Within r2SCAN, CaPd₆Bi in P4/mmm is found to have a bulk modulus of 126 GPa.
Within r2SCAN+U, sodium ferrate(VI) (Na₂FeO₄) in Cmcm is found to have a bulk modulus of 45 GPa.
Within r2SCAN, Y₂Zn in I4/mmm is found to have a bulk modulus of 53 GPa.
FeNiAl2 in Fm-3m was studied in r2SCAN, where its bulk modulus equals 150 GPa.
Within r2SCAN, copper disulphide (CuS₂) in Pnnm is found to have a bulk modulus of 87 GPa. Experiment gives CuS2 (Pa-3) a bulk modulus of 99 GPa (powder, synchrotron X-ray diffraction in a diamond anvil cell to 29.6 GPa).
Within r2SCAN, Zr₂Nb₃W in R3̄m is found to have a bulk modulus of 160 GPa.
Within r2SCAN, La₄Mg₅Ge₆ in Cmc2₁ is found to have a bulk modulus of 61 GPa.
Within r2SCAN, Ba₈Pd₃Pt₂ in C2/m is found to have a bulk modulus of 19 GPa.